Calculated properties

At the DFT (PBEsol) level, Zn3SeTe2(100) surface (space group Imm2, orthorhombic) (8.4-Å-thick slab) shows a mean distance to the nearest neighbour of 2.470 Å, a distance between the film's outermost nuclei of 6.840 Å and a shortest distance between two atoms of 2.385 Å.
When Co (fcc, Fm-3m) is measured, the work function is 5 eV. According to DFT (PBEsol), Co(110) surface (space group Fm-3m, cubic) (8.6-Å-thick slab) has a work function of 4.56 eV.
At the DFT (PBEsol) level, the (010) surface of ScGaN2 (space group Pmc21) (5.9 Å film) shows an ionization potential of 3.83 eV.
According to DFT (PBE), a P dopant on a S site (site 1 of 3) in a sheet of HfZrS3Se (P doping level: 5.56%) has a calculated widest gap near the Fermi level of 0.667 eV and a calculated gap between filled and empty levels of 0.000 eV.
At the DFT (PBEsol) level, Ni2GeSi (space group Pmc21, orthorhombic) shows a volume of 12.5 Å³ per atom.
At the PET-OMAD-S+D3(BJ) (machine-learned potential) level, BiSbSeTe2 (space group R3m, rhombohedral) shows a volume of 28.9 Å³ per atom.
According to RPBE, OsPtO4(010) surface (space group Cmmm, orthorhombic) (9.7-Å-thick slab) has a surface energy of 0.80 J/m².
According to r2SCAN meta-GGA, a neutral Li interstitial in MgMnO3 (space group R-3) (40-atom cell) has a calculated widest gap near the Fermi level of 2.441 eV and a calculated gap between filled and empty levels of 0.000 eV.
According to PET-OMat-S (machine-learned potential), MnNbAs2(10-10) surface (space group P-3m1, trigonal) (9.3-Å-thick slab) has a surface energy of 0.95 J/m².
According to AM05, layered LiTiO2 has a density of states within about 0.4 eV of the Fermi level of 0.402 states/eV per atom.
According to r2SCAN+rVV10, the (010) surface of PbSn3O8 (space group Cmmm) (10.4 Å film) has a surface energy of 1.38 J/m².
According to DFT-LDA, NbTaMo2 (space group Fm-3m) has a density of states within about 0.2 eV of the Fermi level of 0.591 states/eV per atom.
As measured, NiSi (Pnma) has a volume of 12.15 Å³/atom (diffraction). At the DFT (PBE) level, MnP-type NiSi shows a volume of 12.2 Å³ per atom.
Experimentally, InTe (P63/mmc) has a band gap of 2.1 eV (film, 1 layer, scanning tunnelling spectroscopy). According to DFT-LDA, a 2D sheet of InTe (space group R3m, rhombohedral) (2L) has a calculated band gap of 0.83 eV.
At the DFT (PBE) level, Rb2Cd8AsP5 (space group P2/m, monoclinic) shows an energy of mixing from RbCd4As3 and RbCd4P3 in the R-3m structure of -3.028 meV/atom.
According to rev-vdW-DF2, Ge2STe (space group Pmc21) has a lattice constant a of 3.955 Å, a lattice constant b of 4.472 Å, a lattice constant c of 11.16 Å, a density of 5.129 g/cm³, a mean distance to the nearest neighbour of 2.528 Å and a mean distance from Te to its 3 nearest neighbours of 2.792 Å.
According to rigid-ion Morse (force field), TiSn3O8 (space group P3m1, trigonal) has a volume of 27.5 Å³ per atom.
According to r2SCAN meta-GGA, CoAgCu(11-20) surface (space group P3m1, trigonal) (6.6-Å-thick slab) (remark: not the ground state; doubtful: it includes the strain energy of another functional's geometry) has a surface energy of 1.28 J/m².
According to DFT-LDA, wurtzite CdTe(11-20) surface (space group P63mc, hexagonal) (11.5-Å-thick slab) (remark: doubtful: it includes the strain energy of another functional's geometry) has a surface energy of 0.30 J/m².
According to DFT (PBEsol), chalcopyrite CuGaTe2(110) surface (space group I-42d, tetragonal) (6.4-Å-thick slab) has an ionization potential of 4.94 eV.
According to Stillinger-Weber (force field), Cd2ZnS2Se(010) surface (space group Imm2, orthorhombic) (6.1-Å-thick slab) has a surface energy of 0.93 J/m².
At the LAK level, a Cu dopant on a Cr site in Z-phase NbCrN (doped with 25% copper and biaxially strained by -1.2% in the (001) plane) shows a density of states within about 0.4 eV of the Fermi level of 0.434 states/eV per atom.
At the DFT (PBEsol) level, a N dopant on an O site (site 2 of 4) in monoclinic RbTaO3 (space group C2/m, monoclinic) (N doping level: 4.17%) shows a lattice constant a of 9.631 Å, a lattice constant b of 8.525 Å, a lattice constant c of 8.133 Å, a mean distance from the doped site to its 2 nearest neighbours of 2.023 Å and a change in volume per atom of 0.513 %.
At the PET-OMat-S (machine-learned potential) level, the (11-20) surface of RhCo (space group P-6m2) (7.8 Å film) shows a surface energy of 2.36 J/m².
According to r2SCAN meta-GGA, a (0001)-oriented slab of Mg3Au (t ≈ 8 Å, outermost Mg atoms replaced with Al) has a work function of 4.26 eV.
At the DFT (PBEsol) level, the (10-10) surface of Hf2ZrC3 (space group P-3m1) (11.3 Å film) shows a density of states within about 0.2 eV of the Fermi level of 0.485 states/eV per atom.
At the HSEsol level, BaAg2SnS4 (space group I222, orthorhombic) shows a calculated smallest direct gap of 1.857 eV.
At the DFT (PBEsol) level, L12 TiPd3(111) surface (4.5-Å-thick slab) shows a density of states within about 0.2 eV of the Fermi level of 0.916 states/eV per atom.
At the DFT (PBEsol) level, GaAlSb2 (space group P3m1, trigonal) shows a lattice constant a of 4.328 Å, a lattice constant c of 7.135 Å, a density of 4.880 g/cm³, a mean distance to the nearest neighbour of 2.655 Å and a mean distance from Sb to its 4 nearest neighbours of 2.659 Å.
At the DFT-LDA level, RhRu2(10-11) surface (space group P-3m1, trigonal) (11.0-Å-thick slab) shows a density of states within about 0.2 eV of the Fermi level of 1.230 states/eV per atom.
At the HSE06 hybrid DFT level, a sheet of 3R-MoSSe (space group R3m) (4 layers) (remark: doubtful: the step to a band edge, which was taken from another method's bands, may not hold here) shows a calculated smallest direct gap of 0.513 eV.
At the HSE06@PBE level, spinel MgRh2O4 (space group Fd-3m) shows a calculated band gap of 2.94 eV.